Simulation summary

At the r2SCAN meta-GGA level, Fe2Hf2Zn in No. 71 (remark: metallic, and in good metals electrons carry most of the heat) shows a bulk/shear modulus ratio of 2.43, a longitudinal wave velocity of 4.27 km/s, a transverse elastic wave velocity vt of 2.20 km/s, a mean sound velocity vm of 2.46 km/s, a Debye temperature of 291 K and a minimum lattice thermal conductivity of 0.76 W/m·K.
At the r2SCAN+rVV10 level, MnS4Ta in No. 10 (remark: metallic, and in good metals electrons carry most of the heat) shows a bulk/shear modulus ratio of 1.61, a longitudinal wave velocity of 3.65 km/s, a transverse elastic wave velocity vt of 2.13 km/s, a mean sound velocity vm of 2.36 km/s, a Debye temperature of 261 K and a minimum lattice thermal conductivity of 0.60 W/m·K.
At the r2SCAN+rVV10 level, C6H8BaN6O8 in P-1 shows a bulk/shear modulus ratio of 2.91, a longitudinal wave velocity of 4.21 km/s, a transverse elastic wave velocity vt of 2.04 km/s, a mean sound velocity vm of 2.30 km/s, a Debye temperature of 322 K and a minimum lattice thermal conductivity of 1.0 W/m·K.
At the r2SCAN meta-GGA level, Ta2Nb5Au in I4/mmm (remark: metallic, and in good metals electrons carry most of the heat) shows a bulk/shear modulus ratio of 2.99, a longitudinal wave velocity of 4.82 km/s, a transverse elastic wave velocity vt of 2.32 km/s, a mean sound velocity vm of 2.61 km/s, a Debye temperature of 297 K and a minimum lattice thermal conductivity of 0.77 W/m·K.
At the r2SCAN+rVV10 level, BiCu2AlSe4 in I-42m shows a bulk/shear modulus ratio of 12.8, a longitudinal wave velocity of 3.46 km/s, a transverse elastic wave velocity vt of 0.92 km/s, a mean sound velocity vm of 1.05 km/s, a Debye temperature of 108 K and a minimum lattice thermal conductivity of 0.35 W/m·K.
According to r2SCAN meta-GGA, GaMg5Pt6 in No. 71 (remark: metallic, and in good metals electrons carry most of the heat) has a bulk/shear modulus ratio of 2.06, a longitudinal wave velocity of 4.45 km/s, a transverse elastic wave velocity vt of 2.41 km/s, a mean sound velocity vm of 2.69 km/s, a Debye temperature of 323 K and a minimum lattice thermal conductivity of 0.84 W/m·K.
According to r2SCAN meta-GGA, AgAlScY in No. 216 (remark: metallic, and in good metals electrons carry most of the heat) has a bulk/shear modulus ratio of 2.14, a longitudinal wave velocity of 4.95 km/s, a transverse elastic wave velocity vt of 2.65 km/s, a mean sound velocity vm of 2.96 km/s, a Debye temperature of 315 K and a minimum lattice thermal conductivity of 0.73 W/m·K.
At the r2SCAN meta-GGA level, Al4Ge2RhY2 in No. 139 (remark: metallic, and in good metals electrons carry most of the heat) shows a bulk/shear modulus ratio of 1.50, a longitudinal wave velocity of 5.99 km/s, a transverse elastic wave velocity vt of 3.55 km/s, a mean sound velocity vm of 3.94 km/s, a Debye temperature of 439 K and a minimum lattice thermal conductivity of 1.0 W/m·K.
At the r2SCAN+rVV10 level, CsGdMnSe3 in No. 63 shows a bulk/shear modulus ratio of 1.53, a longitudinal wave velocity of 3.10 km/s, a transverse elastic wave velocity vt of 1.83 km/s, a mean sound velocity vm of 2.03 km/s, a Debye temperature of 193 K and a minimum lattice thermal conductivity of 0.38 W/m·K.
According to r2SCAN+U, B2MnO6Si in No. 148 has a bulk/shear modulus ratio of 1.89, a longitudinal wave velocity of 8.93 km/s, a transverse elastic wave velocity vt of 4.97 km/s, a mean sound velocity vm of 5.54 km/s, a Debye temperature of 803 K and a minimum lattice thermal conductivity of 2.5 W/m·K.
According to r2SCAN meta-GGA, BaPd2Y in No. 123 (remark: metallic, and in good metals electrons carry most of the heat) has a bulk/shear modulus ratio of 2.60, a longitudinal wave velocity of 3.43 km/s, a transverse elastic wave velocity vt of 1.73 km/s, a mean sound velocity vm of 1.94 km/s, a Debye temperature of 197 K and a minimum lattice thermal conductivity of 0.45 W/m·K.
At the r2SCAN meta-GGA level, FeGa2Hf6 in No. 189 (remark: metallic, and in good metals electrons carry most of the heat) shows a bulk/shear modulus ratio of 2.06, a longitudinal wave velocity of 4.01 km/s, a transverse elastic wave velocity vt of 2.18 km/s, a mean sound velocity vm of 2.43 km/s, a Debye temperature of 270 K and a minimum lattice thermal conductivity of 0.65 W/m·K.
According to r2SCAN meta-GGA, VCo2Ni in P4/mmm (remark: metallic, and in good metals electrons carry most of the heat) has a bulk/shear modulus ratio of 1.57, a longitudinal wave velocity of 6.61 km/s, a transverse elastic wave velocity vt of 3.88 km/s, a mean sound velocity vm of 4.30 km/s, a Debye temperature of 578 K and a minimum lattice thermal conductivity of 1.6 W/m·K.
At the r2SCAN meta-GGA level, Mg3Pt4Sn in No. 139 (remark: metallic, and in good metals electrons carry most of the heat) shows a bulk/shear modulus ratio of 2.25, a longitudinal wave velocity of 4.31 km/s, a transverse elastic wave velocity vt of 2.28 km/s, a mean sound velocity vm of 2.55 km/s, a Debye temperature of 300 K and a minimum lattice thermal conductivity of 0.77 W/m·K.
At the r2SCAN meta-GGA level, CoGa4Ru2Y in No. 166 (remark: metallic, and in good metals electrons carry most of the heat) shows a bulk/shear modulus ratio of 2.14, a longitudinal wave velocity of 4.94 km/s, a transverse elastic wave velocity vt of 2.65 km/s, a mean sound velocity vm of 2.96 km/s, a Debye temperature of 351 K and a minimum lattice thermal conductivity of 0.91 W/m·K.
According to r2SCAN meta-GGA, Ti in Fmmm (remark: metallic, and in good metals electrons carry most of the heat) has a bulk/shear modulus ratio of 3.88, a longitudinal wave velocity of 5.32 km/s, a transverse elastic wave velocity vt of 2.33 km/s, a mean sound velocity vm of 2.63 km/s, a Debye temperature of 301 K and a minimum lattice thermal conductivity of 0.82 W/m·K. When Ti (P63/mmc) is measured, the transverse speed of sound is 3.2 km/s (293 K) and the mean speed of sound is 3.499 km/s (Debye average of CRC Handbook measured speeds). When Ti (phase not stated) is measured, the longitudinal speed of sound is 6070 m/s (polycrystal, 293 K, isotropic, unbounded solid). When Ti (α, A3, P63/mmc) is measured, the Debye temperature is 415 K.
According to r2SCAN meta-GGA, Nb5RuPt4 in P4/mmm (remark: metallic, and in good metals electrons carry most of the heat) has a bulk/shear modulus ratio of 2.44, a longitudinal wave velocity of 5.22 km/s, a transverse elastic wave velocity vt of 2.68 km/s, a mean sound velocity vm of 3.01 km/s, a Debye temperature of 355 K and a minimum lattice thermal conductivity of 0.92 W/m·K.
According to r2SCAN meta-GGA, BiCa2Pt2 in No. 15 (remark: metallic, and in good metals electrons carry most of the heat) has a bulk/shear modulus ratio of 2.75, a longitudinal wave velocity of 3.37 km/s, a transverse elastic wave velocity vt of 1.67 km/s, a mean sound velocity vm of 1.87 km/s, a Debye temperature of 196 K and a minimum lattice thermal conductivity of 0.46 W/m·K.
At the r2SCAN meta-GGA level, Ag2O2Zn in No. 96 shows a bulk/shear modulus ratio of 3.85, a longitudinal wave velocity of 4.41 km/s, a transverse elastic wave velocity vt of 1.94 km/s, a mean sound velocity vm of 2.19 km/s, a Debye temperature of 269 K and a minimum lattice thermal conductivity of 0.79 W/m·K.
According to r2SCAN+rVV10, Ba7OSb4 in No. 12 has a bulk/shear modulus ratio of 2.09, a longitudinal wave velocity of 2.93 km/s, a transverse elastic wave velocity vt of 1.59 km/s, a mean sound velocity vm of 1.77 km/s, a Debye temperature of 152 K and a minimum lattice thermal conductivity of 0.28 W/m·K.
At the r2SCAN meta-GGA level, Ba3CaIrO6 in No. 167 shows a bulk/shear modulus ratio of 2.14, a longitudinal wave velocity of 4.95 km/s, a transverse elastic wave velocity vt of 2.66 km/s, a mean sound velocity vm of 2.97 km/s, a Debye temperature of 349 K and a minimum lattice thermal conductivity of 0.89 W/m·K.
At the r2SCAN meta-GGA level, In4Rh2Sc5 in No. 55 (remark: metallic, and in good metals electrons carry most of the heat) shows a bulk/shear modulus ratio of 1.83, a longitudinal wave velocity of 4.83 km/s, a transverse elastic wave velocity vt of 2.72 km/s, a mean sound velocity vm of 3.02 km/s, a Debye temperature of 329 K and a minimum lattice thermal conductivity of 0.76 W/m·K.
According to r2SCAN meta-GGA, Ba8CuGa2 in C2/m (remark: metallic, and in good metals electrons carry most of the heat) has a bulk/shear modulus ratio of 1.62, a longitudinal wave velocity of 2.32 km/s, a transverse elastic wave velocity vt of 1.35 km/s, a mean sound velocity vm of 1.49 km/s, a Debye temperature of 127 K and a minimum lattice thermal conductivity of 0.23 W/m·K.
According to r2SCAN meta-GGA, K2Mg[B6O7(OH)6]2·4H2O in P-1 has a bulk/shear modulus ratio of 1.56, a longitudinal wave velocity of 4.77 km/s, a transverse elastic wave velocity vt of 2.81 km/s, a mean sound velocity vm of 3.11 km/s, a Debye temperature of 443 K and a minimum lattice thermal conductivity of 1.3 W/m·K.